{"compound": "2H delafossite AgAlO2", "system": "+2.25% strain along [1-100], no Poisson relaxation", "measured": "unstrained AgAlO2 (Pna21): band gap = 2.95 eV (powder)", "method": "DD-RSH-CAM", "theoretical band gap [eV]": 3.42}
{"compound": "PtCo2Pd", "space_group": "P4mm", "method": "GGA-PBEsol", "elastic stiffness c12 [GPa]": 116.8, "elastic stiffness c13 [GPa]": 188.9, "elastic stiffness c33 [GPa]": 311.5, "elastic stiffness c44 [GPa]": 127.5, "max. atomic spin moment ms [μB]": 1.872, "νH": 0.312}
{"compound": "AgCuZn4", "space_group": "P4/mmm", "method": "rMGGAC", "theoretical band gap [eV]": 0.00}
{"compound": "BaPdGe3", "space_group": "Fmm2", "method": "GGA-PBEsol", "cell volume per atom [Å³/atom]": 21.1}
{"compound": "rock-salt SnSe", "space_group": "Fm-3m", "system": "uniaxial strain ε = -4.5% along [111]", "method": "Hartree-Fock+SOC", "elastic strain energy [meV atom⁻¹]": 23.39, "axial stress under uniaxial loading (tensile positive) [GPa]": -3.658}
{"compound": "tetradymite Bi2Te2S", "measured": "band gap = 0.22 eV (polycrystal, from the Seebeck coefficient against temperature)", "method": "HSE06+D3(BJ)", "theoretical band gap [eV]": 0.45}
{"compound": "C6N4", "space_group": "P21/c", "method": "rVV10", "softest optical mode frequency at q = 0 (negative if unstable) [1/cm]": 41.04}
{"compound": "RhPdCuAl", "space_group": "F-43m", "system": "+2% biaxial strain in the (111) plane", "method": "HSE", "theoretical band gap [eV]": 0.00}
{"compound": "beta-Al2TiO5", "system": "+1.5% biaxial strain in (100), no Poisson relaxation", "method": "PET-MAD-S 1.6 (machine-learned potential)", "elastic strain energy [meV atom⁻¹]": 5.595, "average in-plane stress (tensile positive) [GPa]": 5.610}
{"compound": "BaYO2Cl", "space_group": "P4mm", "method": "DFT-LDA", "cell volume per atom [Å³/atom]": 21.7}
{"compound": "Co2FeSi", "space_group": "Fm-3m", "method": "r²SCAN", "softest optical mode frequency at q = 0 (negative if unstable) [1/cm]": 265.2}
{"compound": "InAl3P3As", "space_group": "P3m1", "method": "r²SCAN", "crystallographic density Dx [g/cm^3]": 3.375, "average nearest-neighbor distance [Å]": 2.407, "unit-cell edge length a [Å]": 3.973, "unit-cell edge length c [Å]": 13.09, "⟨dNN⟩ (In site, 4-fold coordination) [Å]": 2.511}
{"compound": "ZrAlZn", "space_group": "I4mm", "method": "PET-MAD-S 1.6 (machine-learned potential)", "ΔEf [eV per atom]": -0.34}
{"compound": "Na3Sc2AlSb3H3", "space_group": "R3", "method": "r²SCAN+SOC", "hole effective mass (harmonic mean over directions) [m0]": 0.842}
{"compound": "AgAuBr3Cl", "space_group": "Cc", "method": "PBEsol+D3", "theoretical band gap [eV]": 0.00}
{"compound": "Y3SbTe2", "space_group": "P-3m1", "method": "r²SCAN", "ΔEf [eV per atom]": -1.53}
{"compound": "CaCdF4", "space_group": "P4/mmm", "method": "r²SCAN+D4", "cell volume per atom [Å³/atom]": 13.1}
{"compound": "NbRu2", "space_group": "I4/mmm", "method": "PET-OMat-S (machine-learned potential)", "bulk elastic modulus [GPa]": 233}
{"compound": "TaFe3Ni2", "space_group": "Fmm2", "method": "PBEsol+SOC", "DOS within ~0.2 eV of EF [states/eV per atom]": 0.873, "max. atomic spin moment ms [μB]": 2.564, "maximum absolute site-resolved orbital moment m_orb [μB]": 0.078}
{"compound": "TiTa2Si2", "space_group": "P4/mbm", "method": "GGA-PBEsol", "electrical resistivity at 300 K [μΩ cm]": 25.6}
{"compound": "Rb2SiGeH6", "space_group": "Pm", "method": "r²SCAN", "electron effective mass m* [m0]": 0.66}
{"compound": "Cd2Mg2SeTe3", "space_group": "P3m1", "method": "r²SCAN+rVV10", "ΔEf [eV per atom]": -0.84}
{"compound": "Ge4S3SeTe4", "space_group": "P3m1", "method": "BEEF-vdW", "DOS within ~0.4 eV of EF [states/eV per atom]": 0.642}
{"compound": "KNaNb2O6", "space_group": "Pm", "system": "(001) in-plane biaxial strain of -0.75%", "method": "SevenNet-0 (machine-learned potential)", "cell volume per atom [Å³/atom]": 13.4}
{"compound": "Na2CdSTe", "space_group": "P3m1", "system": "+2.25% shear strain between [1-100] and [0001]", "method": "MACE-MPA-0 (machine-learned potential)", "remark": "without LO-TO splitting", "highest-frequency Γ mode without LO–TO splitting [1/cm]": 229}
{"compound": "ZrNbSb", "space_group": "I4/mmm", "system": "(100) in-plane biaxial strain of -1%", "method": "r²SCAN", "cell volume per atom [Å³/atom]": 21.1}
{"compound": "LiInGeF6", "space_group": "P312", "method": "PET-MAD-S 1.6 (machine-learned potential)", "ΔEf [eV per atom]": -2.66}
{"compound": "Mg3CdZn4S8", "space_group": "P3m1", "method": "HSE", "remark": "doubtful: it includes the strain energy of another functional's geometry", "ΔEf [eV per atom]": -1.13}
{"compound": "KIn2", "space_group": "Imma", "method": "HSE", "softest optical mode frequency at q = 0 (negative if unstable) [1/cm]": 54.97}
{"compound": "Ti2W3C2N3", "space_group": "P-6m2", "method": "DFT-LDA", "theoretical band gap [eV]": 0.00}
{"compound": "Ca2SnI6", "space_group": "C2/m", "method": "r²SCAN+rVV10", "remark": "without LO-TO splitting", "highest-frequency Γ mode without LO–TO splitting [1/cm]": 205}
{"compound": "MgHgS2", "space_group": "R-3m", "system": "(0001) in-plane biaxial strain of +0.5%", "method": "r²SCAN", "remark": "without LO-TO splitting", "highest-frequency Γ mode without LO–TO splitting [1/cm]": 388}